PBE run on Na1 Sb1 Ti1 (P4/nmm) finished: largest site-resolved magnetic moment = 0.62 μ_B, magnetisation μ0M = 0.14 T, absolute spin polarisation at the Fermi level = 3 %, energy change from FM to the most stable non-FM ordering = 1 meV per magnetic atom
r2SCAN+rVV10 run on Ca5 In1 Sb2 (I4/mcm) finished: largest site-resolved magnetic moment = 0.11 μ_B, magnetisation μ0M = 0.02 T, absolute spin polarisation at the Fermi level = 81 %, energy change from FM to the most stable non-FM ordering = 37.1 meV per magnetic atom
r2SCAN run on LiFeIr2 (P4/mmm) finished: largest site-resolved magnetic moment = 3.04 μ_B, magnetisation μ0M = 0.00 T, absolute spin polarisation at the Fermi level = 0.0 %, energy change from FM to the most stable non-FM ordering = -91 meV per magnetic atom
r2SCAN run on triclinic CuWO4 (P-1) finished: largest site-resolved magnetic moment = 0.68 μ_B, magnetisation μ0M = 0.00 T, energy change from FM to the most stable non-FM ordering = -12 meV per magnetic atom [measured: ordered moment 0.67 μB (triclinic cuproscheelite, for Cu)]
r2SCAN+rVV10 run on Te1 Y1 (P-6m2) finished: largest site-resolved magnetic moment = 0.33 μ_B, magnetisation μ0M = 0.17 T, absolute spin polarisation at the Fermi level = 17 %, energy change from FM to the most stable non-FM ordering = 34 meV per magnetic atom
r2SCAN+rVV10 run on CsRh2Se2 (I4/mmm) (remark: the magnetic order is undecided) finished: largest site-resolved magnetic moment = 0.47 μ_B, magnetisation μ0M = 0.12 T, absolute spin polarisation at the Fermi level = 32 %, energy change from FM to the most stable non-FM ordering = 1 meV per magnetic atom
r2SCAN run on Ga4 Ti5 (P6_3/mcm) (remark: the magnetic order is undecided) finished: largest site-resolved magnetic moment = 0.65 μ_B, magnetisation μ0M = 0.20 T, absolute spin polarisation at the Fermi level = 0.0 %, energy change from FM to the most stable non-FM ordering = 0.0 meV per magnetic atom
r2SCAN run on Al1 Ce1 Ir2 (R-3m) (remark: the magnetic order is undecided) finished: largest site-resolved magnetic moment = 0.90 μ_B, magnetisation μ0M = 0.09 T, absolute spin polarisation at the Fermi level = 18 %, energy change from FM to the most stable non-FM ordering = 2.6 meV per magnetic atom